Simulation summary

We ran r²SCAN on RuIrO4 (Cmmm) and found that its net moment is 0.0 μB per atom. We ran r2SCAN+U+rVV10 on CaMn3Br8 (R-3m) and found that its net moment is 0.0 μB per atom. We ran r²SCAN on 9R-BaRuO3 (R-3m) and found that its net moment is 0.1 μB per atom. Experiment gives BaRuO3 (3C cubic perovskite, Pm-3m) a saturation moment per atom of 0.16 μB. We ran r²SCAN on ZnCoPdO4 (Imma) and found that its net moment is 0.0 μB per atom. When BaRh (P63/mmc) is calculated with r2SCAN+rVV10, the net moment is 0.4 μB per atom. We ran r2SCAN+U on monoclinic V2O3 and found that its net moment is 0.0 μB per atom. When Ga2NpF6 (P-3m1) is calculated with r2SCAN+rVV10, the net moment is 0.0 μB per atom. When BiMn7O12 (Cm) is calculated with r²SCAN, the net moment is 1.4 μB per atom. When BaV4O9 (P2/c) is calculated with r2SCAN+U, the net moment is 0.0 μB per atom. When AlRuO4 (P21/c) is calculated with r²SCAN, the net moment is 0.0 μB per atom. When BiFeO3 (P4mm) is calculated with r2SCAN+U, the net moment is 0.0 μB per atom. Measurements on BiFeO3 (perovskite) find a saturation moment per atom of 0.01 μB (in a saturating field, 5 K, weak ferromagnetism of canted antiferromagnet, epitaxial film, SQUID magnetometry). When Bi3RuO7 (C2221) is calculated with r²SCAN, the net moment is 0.0 μB per atom. When Ba(O2)3 (C2/c) is calculated with r²SCAN, the net moment is 0.6 μB per atom. We ran r²SCAN on Ba4MnGa2S6F4 (Cmce) and found that its net moment is 0.0 μB per atom. When Fe2TeO6 (P42/mnm) is calculated with r2SCAN+U, the net moment is 0.0 μB per atom. When Chevrel-phase BaMo6S8 is calculated with r²SCAN, the net moment is 0.1 μB per atom. We ran r²SCAN on BiMg2MnO6 (R3) and found that its net moment is 0.2 μB per atom. When PaSiBr (R-3m) is calculated with r2SCAN+rVV10, the net moment is 0.4 μB per atom. When Ca2MnGaO5 (Ima2) is calculated with r2SCAN+U, the net moment is 0.4 μB per atom. When CaV4O8 (Cm) is calculated with r²SCAN, the net moment is 0.5 μB per atom. We ran r2SCAN+U+rVV10 on FePtBr6 (C2/c) and found that its net moment is 0.0 μB per atom. We ran r2SCAN+U+rVV10 on CaMnCl6 (C2) and found that its net moment is 0.4 μB per atom. We ran r2SCAN+U on MgV6O15 (Cm) and found that its net moment is 0.1 μB per atom. We ran r2SCAN+rVV10 on PuI2 (P63mc) and found that its net moment is 2.0 μB per atom.